How well do first-principles methods describe Bi2AlSe2BrCl4 (P-1)?

Volume. Calculations give 27.71 Å³/atom with r²SCAN+rVV10. Measurements give 28.38 Å³/atom (293 K, diffraction).